We ran r2SCAN+rVV10 on ZrWMoO$_{7}$ in P$\bar{1}$ and found that its density is 6.71 g/cm³, its energy above competing phases is 61 meV/atom, its cohesive energy is 6.69 eV/atom and its states at Fermi level is 0.06 per eV per atom.

When InTaO in Cm is calculated with DFT-r2SCAN, the magnetic moment is 0.00 μB per atom.

When the (510) surface of Ni$_{3}$Sn$_{4}$ in C2/m (spin-restricted) is calculated with DFT-r2SCAN, the work function is 4.47 eV.

When the (10$\bar{1}$0) surface of Be$_{2}$C (diberyllium carbide) in P6$_{3}$mc is calculated with DFT-r2SCAN, the surface energy is 1.73 J/m².

When the (001) surface of VTe$_{2}$ (vanadium(IV) telluride) in C2/m is calculated with r2SCAN+rVV10, the surface energy is 0.20 J/m².

When Ba$_{2}$ScCrN$_{4}$ in P$\bar{1}$ is calculated with DFT-r2SCAN, the formation energy is -1.22 eV per atom.

We ran DFT-r2SCAN on the (11$\bar{2}$1) surface of SrCO$_{3}$ (strontium carbonate) in P6$_{2}$ (remark: perhaps lowered by a distortion) and found that its surface energy is 0.19 J/m².

We ran DFT-r2SCAN on Th$_{3}$P$_{2}$N$_{2}$ in I2$_{1}$3 and found that its formation energy is -1.39 eV per atom.

When Ba3Cd2Sc2P2O5 in I4/mmm is calculated with DFT-r2SCAN, the shear modulus is 51 GPa and the Young's modulus is 128 GPa.

We ran DFT-r2SCAN on CmCoSi in Pnma and found that its density is 10.89 g/cm³, its energy above competing phases is 63 meV/atom, its cohesive energy is 4.94 eV/atom and its states at Fermi level is 0.47 per eV per atom.

We ran DFT-r2SCAN on Ag$_{5}$Au$_{3}$Si$_{2}$ in Cm and found that its density is 10.92 g/cm³, its energy above competing phases is 67 meV/atom, its cohesive energy is 3.38 eV/atom and its states at Fermi level is 0.09 per eV per atom.

When Bi$_{2}$Se$_{3}$ (bismuth triselenide) in R$\bar{3}$c is calculated with G0W0 with spin-orbit coupling, the theoretical band gap is 0.66 eV. As measured, Bi2Se3 (tetradymite, R-3m) has a band gap of 0.27 eV (298 K).

When BaFe$_{4}$O$_{7}$ in P6$_{3}$/m is calculated with DFT-r2SCAN, the volume is 13.1 Å³ per atom. When BaFe4O7 (P63/m) is measured, the volume is 13.27 Å³/atom (diffraction).

We ran r2SCAN+D4 on TiSb$_{2}$ (titanium diantimonide) in I4/mcm and found that its bulk modulus is 97 GPa. In experiments on it, the bulk modulus is 91 GPa (CuAl2-type, resonant ultrasound spectroscopy).

When AlSi$_{5}$B$_{23}$ in P1 is calculated with DFT-HSE06, the theoretical band gap is 1.79 eV.

We ran DFT-r2SCAN on K$_{2}$Na$_{2}$VMo$_{3}$O$_{12}$ in Cc and found that its volume is 14.9 Å³ per atom.

We ran r2SCAN+rVV10 on CrTe (chromium(II) telluride) in P4/nmm (remark: the magnetic order is undecided) and found that its largest atomic moment is 3.76 μB, its magnetisation is 0.81 T, its size of the spin polarisation at Fermi level is 100 % and its lead of parallel spins over the best other order is 3 meV per magnetic atom. Measurements on CrTe (NiAs type, P63/mmc) find an ordered moment of 2.45 μB (for Cr) and a saturation magnetisation of 0.31 T (293 K).

When Sr$_{2}$SiS$_{4}$ in P2$_{1}$/m is calculated with the learned potential PET-MAD, at its own relaxed structure and not DFT's, the volume in a learned potential, at its own relaxed structure is 24.55 Å³ per atom, the formation energy in a learned potential, at its own relaxed structures is -1.824 eV per atom and the energy above rivals in a learned potential, at its own relaxed structures is -55 meV per atom.

When the (01$\bar{1}$2) surface of LiMn$_{3}$AlO$_{8}$ in R$\bar{3}$m is calculated with DFT-r2SCAN, the surface energy is 0.96 J/m².

When YVO$_{4}$ (yttrium vanadate) in P2$_{1}$/c is calculated with DFT-HSE06, the theoretical least direct gap is 4.96 eV. In the lab, YVO4 (zircon, I41/amd) shows a band gap of 3.8 eV (single crystal, optical absorption and reflectance).

We ran HSEsol on PbFe2O4 in P1 and found that its volume is 16.4 Å³ per atom.

When YCoSi$_{2}$ in Cmcm is calculated with the RPA on formation and cohesion (on r2SCAN's orbitals) (remark: from ferromagnetic hcp Co), the formation energy by the RPA is -0.73 eV per atom.

We ran DFT-r2SCAN on Ba$_{2}$Sn in Fm$\bar{3}$m and found that its formation energy is -0.72 eV per atom.

When Cu$_{2}$ZrO$_{3}$ in P1 is calculated with DFT-r2SCAN, the theoretical least direct gap is 0.74 eV.

When HfPdGe in Pnma is calculated with DFT-r2SCAN, the bulk modulus is 169 GPa.

When SiNCl in Pca2$_{1}$ is calculated with DFT-r2SCAN, the shear modulus is 24 GPa and the Young's modulus is 56 GPa.

When YVO3 in Pnma is calculated with DFT-HSE06, the formation energy is -3.28 eV per atom.

When Si2O3S in P21 is calculated with DFT-HSE06, the theoretical band gap is 6.18 eV.

When Au$_{2}$Ir$_{2}$Te$_{5}$ in R3m is calculated with r2SCAN+rVV10, the density is 10.91 g/cm³, the energy above competing phases is 172 meV/atom, the cohesive energy is 4.01 eV/atom and the states at Fermi level is 0.39 per eV per atom.

When BiMoS3 in P1 is calculated with r2SCAN+rVV10, the magnetic moment is 0.00 μB per atom.

When Ga$_{2}$O$_{3}$ (gallia) in Cmc2$_{1}$ is calculated with DFT-HSE06, the theoretical least direct gap is 4.40 eV. As measured, Ga2O3 (β, C2/m) has a smallest direct gap of 4.9 eV (ARPES).

When Fe$_{2}$OsO$_{6}$ in P4$_{2}$/mnm is calculated with r2SCAN+U, the density is 6.96 g/cm³, the energy above competing phases is 13 meV/atom and the states at Fermi level is 0.18 per eV per atom.